Computed values

Compound & Symmetry & Case & Functional & E_f [eV/atom] & measured \\
\hline
caesium tin bromide & #14 & - & r2SCAN+rVV10 & -1.36 & - \\
CsPt₃Tl & #164 & - & r2SCAN & -0.01 & - \\
strontium diiodide & #60 & - & vdW-DF3-opt2 & -1.70 & SrI2 (Pbca): formation enthalpy -567 kJ/mol (298 K) \\
B2 TiCo & #221 & - & r2SCAN & -0.41 & formation enthalpy -82.6 kJ/mol, or -0.428 eV/atom (298 K, direct synthesis calorimetry) \\
Co₂CuGe₂ & #51 & - & r2SCAN & -0.06 & - \\
CrOsO₄ & #30 & - & r2SCAN+U & -1.70 & - \\
Li₂LuYO₄ & #4 & - & HSE06 & -3.02 & - \\
NaNpO2(BO3) & P63/mmc & - & r2SCAN & -2.69 & - \\
CaFeO₂Cl & #63 & - & r2SCAN+U & -2.22 & - \\
Co₃MnF₁₂ & #2 & - & r2SCAN+U & -2.29 & - \\
MgVO4H2 & P21/c & - & r2SCAN+D3 & -2.13 & - \\
RbK₂As & #225 & - & r2SCAN & -0.43 & - \\
MnNi₂P₂ & #139 & - & r2SCAN+rVV10 & -0.47 & - \\
Cs2NiSe4 & C2/m & - & r2SCAN+rVV10 & -0.76 & - \\
cupric metaphosphate & #5 & - & r2SCAN & -1.94 & - \\
Na2Zn2O3 & P21/c & - & PBE & -1.40 & - \\
PrNbO4 & C2/c & - & PBEsol & -3.15 & - \\
PrScSi & #139 & - & PBE & -0.61 & - \\
SrBe₂N₂ & #140 & - & PBE & -1.04 & - \\
Mg3CdSe4 & I-42m & - & HSEsol & -1.24 & - \\
Fe4Co3Si & Im-3m & - & r2SCAN & -0.15 & - \\
Fe2(OH)2F4·3H2O & C2 & - & r2SCAN+U+rVV10 & -1.56 & - \\
Na₄Cu₂S₃ & #12 & spin-paired calculation & r2SCAN & -0.90 & - \\
lithium tetraselenophosphate & #215 & - & HSEsol & -0.81 & - \\